Computed values

| formula | space group | system | functional | remark | result | measured |
|---|---|---|---|---|---|---|
| Ca2VO4 | I4/mmm | - | r2SCAN+rVV10 | - | calculated energy band gap 0.00 eV | - |
| SbIn3S4Te2 | Cm | -0.8% uniaxial strain along [001] | PET-OMAD-S+D3(BJ) (machine-learned potential) | - | atomic volume 28.8 Å3/atom | - |
| ordered SiS0.5Se1.5 | C2/m | C2/m configuration, 50% heteroatomic pairs | rVV10 | - | atomic volume 27.3 Å3/atom | - |
| Sr2SiTeSe3 | P2_1/m | - | r²SCAN | - | directional harmonic mean hole mass ⟨1/mh*⟩⁻¹ 0.598 mₑ | - |
| Ti2TaCr | P4/mmm | - | MACE-MPA-0 (machine-learned potential) | - | softest optical mode frequency at q = 0 (negative if unstable) 79.56 cm-1 | - |
| ScTiCu | Cmmm | - | PBEsol | - | density of states within about 0.2 eV of the Fermi energy 1.544 states/eV per atom; spin polarization near EF -8.42 %; Hill shear modulus 41.77 GPa; E_VRH 110.0 GPa; largest local spin magnetic moment μ_spin 0.097 Bohr magnetons; Poisson's ratio (Voigt–Reuss–Hill average) 0.317 | - |
| LaNi2SiN | Cmcm | - | MACE-MPA-0 (machine-learned potential) | - | softest optical mode frequency at q = 0 (negative if unstable) 69.61 cm-1 | - |
| LiNbRuSi | F-43m | - | LDA+SOC | - | calculated lowest direct band-gap energy E_dir 1.256 eV | - |
| AgAlSe2 | Amm2 | - | AM05 | - | density of states within about 0.4 eV of the Fermi energy 0.190 states/eV per atom | - |
| BaBiF6 | C2/m | - | rev-vdW-DF2 | doubtful: it relaxed to a cell whose proportions differ from the given one's by over 8% | atomic volume 16.4 Å3/atom | - |
| tetragonal copper nitroprusside (FeCuC5N6O) | - | +1.6% biaxial strain parallel to (110), zero out-of-plane strain | MS1 | - | net spin moment 0.07 μB per atom | - |
| D019 Fe3Ga | P63/mmc | spins parallel | PBEsol | - | density of states within about 0.2 eV of the Fermi energy 0.782 states/eV per atom; spin polarization near EF 8.08 %; largest local spin magnetic moment μ_spin 2.132 Bohr magnetons | Fe3Ga (Fm-3m): ordered moment = 1.7 μB (for Fe) |
| Ta2ReS4Se2 | P3m1 | - | HSE06+D3(BJ) | - | calculated energy band gap 0.00 eV | - |
| C2H3AuClN | P2_1/m | P = 1.5 GPa | HSE06+D3(BJ) | - | calculated lowest direct band-gap energy E_dir 4.449 eV | - |
| C6H4BrPO2 | P1 | P = 2 GPa | DD-r2SCANH | - | calculated lowest direct band-gap energy E_dir 4.984 eV | - |
| Y3PdNiCuSi3 | P-6 | +2.4% biaxial strain parallel to (0001), zero out-of-plane strain | r²SCAN | - | density of states within about 0.2 eV of the Fermi energy 0.294 states/eV per atom; ΔE vs. the undeformed cell 13.97 meV atom⁻¹; average in-plane stress (tensile positive) 4.981 GPa | - |
| Rh3Co4Ni | Pm | - | PBEsol | - | spin polarization near EF -24.74 %; largest local spin magnetic moment μ_spin 1.925 Bohr magnetons | - |
| CO2 (carbon dioxide) | R-3c | - | DD-RSH-CAM | - | calculated lowest direct band-gap energy E_dir 12.46 eV | - |
| Ti (titanium) | Pm-3n | - | PBEsol+SOC | - | density of states within about 0.2 eV of the Fermi energy 2.425 states/eV per atom; largest local spin magnetic moment μ_spin 0.278 Bohr magnetons; max. abs. orbital moment on a single atom 0.004 Bohr magnetons | - |
| C6Al2Cl10N2S4 | P-1 | P = 0.5 GPa | r2SCAN+D3(BJ) | - | longest N–neighbour distance in the first coordination sphere 1.339 Å; relative volume change -3.465 % | - |
| Ga3AsTe3 | R3m | P = 6 GPa | PBEsol | - | ρ_calc 7.248 g/cm^3; average nearest-neighbour interatomic distance 2.678 Å; longest Ga–neighbour distance in the first coordination sphere 3.210 Å; relative volume change -16.49 % | - |
| RuAgF6 | R-3 | +2.4% axial strain in the [0001] direction | HSE06 | doubtful | electron effective mass 4.22 mₑ | - |
| ordered HfGe0.5Si0.5O4 | P-4m2 | +0.5% biaxial strain parallel to (001) | PET-MAD-S 1.6+D3(BJ) (machine-learned potential) | - | ΔE vs. the undeformed cell 0.508 meV atom⁻¹; average in-plane stress (tensile positive) 1.380 GPa | - |
| CuSiO3 (copper metasilicate) | Pmma | -1.6% biaxial strain parallel to (001) | PBE0 | not the ground state | calculated energy band gap 4.49 eV | unstrained CuSiO3 (dehydrated dioptase, R-3): band gap = 3.52 eV (powder, 300 K, UV-VIS reflectance) |
| Zr2Mn6B | Fm-3m | uud spin arrangement | WC | doubtful | net spin moment 0.44 μB per atom | - |
| GdCu2P2 | I4/mmm | - | r²SCAN | - | net spin moment 1.40 μB per atom | - |
| CaSn2Bi2 | R-3m | -3% biaxial strain parallel to (10-10) | HSE06 | - | atomic volume 31.2 Å3/atom | - |
| HfAgZn2 | Fm-3m | - | WC | - | density of states within about 0.2 eV of the Fermi energy 0.465 states/eV per atom; average vF 5.180 10⁵ m/s | - |
| Cr4Mo | R-3m | - | optPBE-vdW | - | density of states within about 0.2 eV of the Fermi energy 0.764 states/eV per atom | - |
| Co2Pd2Ni3 | Cm | - | PBEsol | without LO-TO splitting | top zone-centre optical mode 258 cm-1 | - |
| Pb2CdSn2S5 | R-3m | - | PET-OMAD-S (machine-learned potential) | - | atomic volume 23.6 Å3/atom | - |
| Na2VS2F | C2/m | at 16 GPa | LDA | - | net spin moment 0.00 μB per atom | - |